## LiMgPtAl [F-43m, cubic]
DFT-PBEsol results
average volume per atom: 14.8 Å³ per atom

## Cs2RbYF6 [Fm-3m, cubic]
DFT-r2SCAN results
average volume per atom: 22.5 Å³ per atom
measured: volume 22.29 Å³/atom (diffraction)

## ReSbO6 [P21/m]
DFT-r2SCAN results
average volume per atom: 12.3 Å³ per atom

## V72Ge23AsN24 [Fmm2], no spin
DFT-r2SCAN results
average volume per atom: 11.8 Å³ per atom

## NaZn2F5 [Cmcm]
r²SCAN+rVV10 results
average volume per atom: 12.4 Å³ per atom

## CaCrTeO6 [P-31c, trigonal]
r²SCAN+rVV10 results
average volume per atom: 12.4 Å³ per atom

## Hf9W4Se [P63/mmc]
DFT-r2SCAN results
average volume per atom: 20.3 Å³ per atom

## P4Se4 [P21/c]
r²SCAN+rVV10 results
average volume per atom: 25.0 Å³ per atom

## hexagonal perovskite Ba5Ta4O15
DFT-HSE06 results
average volume per atom: 14.3 Å³ per atom
measured: volume 14.29 Å³/atom (298 K, diffraction)

## K2SnO3 [Pnma, orthorhombic]
DFT-r2SCAN results
average volume per atom: 17.4 Å³ per atom
measured: volume 17.66 Å³/atom (diffraction)

## La7TmNb24O72 [Cm, monoclinic], spin polarisation off
DFT-r2SCAN results
average volume per atom: 13.9 Å³ per atom

## Ni8Si2P [C2/m, monoclinic]
DFT-r2SCAN results
average volume per atom: 10.8 Å³ per atom

## AgInW2O8 [P2/c, monoclinic]
r²SCAN+rVV10 results
average volume per atom: 12.4 Å³ per atom
measured: volume 12.95 Å³/atom (diffraction)

## Cu2InAlSe4 [I-4, tetragonal]
r²SCAN+rVV10 results
average volume per atom: 22.8 Å³ per atom

## RbHg(NO3)Cl2 [P6_3/mmc, hexagonal]
r²SCAN+rVV10 results
average volume per atom: 19.6 Å³ per atom

## CuCd24Be7Se32 [P-43m, cubic]
r²SCAN+rVV10 results
average volume per atom: 25.2 Å³ per atom

## layered LiMoO2 [R-3m, rhombohedral]
DFT-r2SCAN results
average volume per atom: 8.9 Å³ per atom

## Sr3Ga3TaSi2O14 [P321, trigonal]
DFT-HSE06 results
average volume per atom: 13.3 Å³ per atom
measured: volume 13.15 Å³/atom (diffraction)

## Al2SbAs [I-42d]
DFT-r2SCAN results
average volume per atom: 26.0 Å³ per atom

## EuIr4In2Ge4 [I-42m, tetragonal]
DFT-r2SCAN results
average volume per atom: 19.1 Å³ per atom

## TiGe2O6 [P42/mnm]
HSEsol results
average volume per atom: 9.4 Å³ per atom

## Tm5MgIn3 [P6_3/mcm, hexagonal]
DFT-r2SCAN results
average volume per atom: 26.0 Å³ per atom

## Nb3Be2B4 [C2/m, monoclinic]
DFT-r2SCAN results
average volume per atom: 9.7 Å³ per atom

## Nd4AlSe3 [I4/mmm]
r²SCAN+rVV10 results
average volume per atom: 27.2 Å³ per atom